First-principles data

crystal; space group; system; theory; result; observed
Be1 O6 P2; Fdd2, No. 43; -; HSE; calculated min. direct gap 7.92 eV; -
NaBiMo2O8; I-4; -; r²SCAN; net magnetic moment μ 0.00 μB/atom; -
C1 N1 Nb1 Ta1; R3m, No. 160; no spin; r²SCAN; K0 323 GPa; -
YPtSb; F-43m; start: HSE06; G0W0@HSE06; "minimum direct G0W0 band gap (HSE06 starting point) 0.71 eV; minimum direct gap minus fundamental gap (G0W0 on HSE06) 0.00 eV"; band gap 0.16 eV (high-temperature resistivity)
Br3 Cl3 Fe1 Mn2; Pmn21, No. 31; -; r2SCAN+U; "max. AM spin splitting 0.20 eV; average altermagnetic spin splitting 0.049 eV; altermagnetic (AM) stabilisation energy ΔE = min(E_non-AM) − min(EAM) 9.3 meV per magnetic atom"; -
Mn2 O4 Sr1; P21/m, No. 11; -; r2SCAN+rVV10; volume 11.4 Å³ per atom; -
Br4 F2 K2 Os1; I4/mmm, No. 139; -; r2SCAN+rVV10; "density ρ 4.48 g/cm³; formation energy with respect to competing phases 9 meV per atom; energy of cohesion 3.55 eV/atom"; -
P5 Pa4 Th1; I4/m, No. 87; -; r²SCAN; volume 22.7 Å³ per atom; -
F4 Lu1 Tl1; P3121, No. 152; -; HSE; calculated energy band gap 5.63 eV; -
Cd1 F1 O2 Sb1; Pnma, No. 62; -; r²SCAN; "shear modulus G 24 GPa; elastic modulus 64 GPa"; -
BaCdOS; P63mc; -; r2SCAN+rVV10; net magnetic moment μ 0.00 μB/atom; -
Be1 Ca1 Mg1 N2; P21/c, No. 14; -; HSE; calculated energy band gap 3.35 eV; -
Li1 Mn1 Nb1 Te4; I-4, No. 82; -; r²SCAN; net magnetic moment μ 0.00 μB/atom; -
Na5Fe3O8; P-1; -; r2SCAN+U; "maximum local magnetic moment 3.98 μB; magnetic polarization J 0.00 T; energy gain of the FM state over the most stable alternative spin configuration -26 meV per magnetic atom"; -
Ge1 Nb2 O7; P2/c, No. 13; -; r²SCAN; net magnetic moment μ 0.00 μB/atom; -
Al1 F6 Fe1; Fm-3m, No. 225; -; r2SCAN+U; enthalpy of formation -3.24 eV/atom; -
MnF2; Pnma; -; HSE; "spin-alignment-induced bandgap narrowing in HSE06 0.73 eV; HSE06 band gap Eg for ferromagnetic ordering 3.97 eV"; -
H2 O6 P2 Zr1; P-3, No. 147; pH: 7; a Pourbaix diagram (r2SCAN+rVV10, with tabulated energies of ions and oxides); "aqueous decomposition free energy ΔG_pbx at 1.23 V and pH 7 0.61 eV/atom; dissolved plus gaseous atom fraction on an O- and H-free basis (pH = 7, E = 1.23 V) 67 %; PBR based on oxygen-containing solid products (pH 7, 1.23 V) 0.3"; -
Cu1 H2 K1; Immm, No. 71; -; r²SCAN; enthalpy of formation -0.20 eV/atom; -
diamond-like BC5; P3m1, No. 156; -; GGA-PBE; "shear modulus G 347 GPa; elastic modulus 796 GPa"; -
F3 Fe1 Ni1 O1; Amm2, No. 38; -; GGA-PBE; "maximum local magnetic moment 3.45 μB; magnetic polarization J 0.00 T; energy gain of the FM state over the most stable alternative spin configuration -220 meV per magnetic atom"; -
Li1 O4 Rh1 Si1; P4122, No. 91; -; r²SCAN; calculated energy band gap 1.55 eV; -
La1 Mo1 N3; R3c, No. 161; -; HSE; calculated energy band gap 1.98 eV; -
Li2 Mg1 S2; P-3m1, No. 164; -; r²SCAN; calculated energy band gap 3.95 eV; -